First-principles data

With PET-OMAD-S+D3(BJ) (machine-learned potential), we obtain for In$_6$As$_3$Sb$_2$P (space group P31m) a volume of 28.7 Å³/atom.

With SevenNet-l3i5+D3(BJ) (machine-learned potential), we obtain for CdBr$_2$ (space group P$\bar{4}$m2) a volume of 33.5 Å³/atom.

With PBEsol, we obtain for HfSn (space group P2$_1$3) a volume of 21.9 Å³/atom. Measurements on it find a volume of 21.88 Å³/atom (diffraction).

With PET-OMAD-S (machine-learned potential), we obtain for ordered Si$_{0.5}$Ge$_{0.25}$Sn$_{0.25}$ (space group R3m) a volume of 24.0 Å³/atom.

Calculations on In5P2As3 (space group R3m) with PBE yield a volume of 28.3 Å³/atom.

Calculations on zincblende BSb with PBEsol yield a volume of 18.3 Å³/atom.

Calculations on ScLa$_2$FeO$_6$ (space group R$\bar{3}$) with PBEsol (remark: not the ground state; doubtful) yield a volume of 12.5 Å³/atom.

With PBEsol, we obtain for HfW$_3$O$_8$ (space group P1) a volume of 10.4 Å³/atom.

Calculations on RhAg$_3$ (space group Cmmm) with PET-OMat-S (machine-learned potential) yield a volume of 16.7 Å³/atom.

With PBEsol, we obtain for tausonite (SrTiO$_3$) a volume of 11.9 Å³/atom. As measured, it has a volume of 11.91 Å³/atom (diffraction).

With rigid-ion Morse (force field), we obtain for rock-salt CaO (space group Fm-3m) a volume of 13.6 Å³/atom. When it is measured, the volume is 13.92 Å³/atom (300 K, diffraction).

With PBE, we obtain for Ag3Pt (space group Pm-3m) a volume of 17.1 Å³/atom.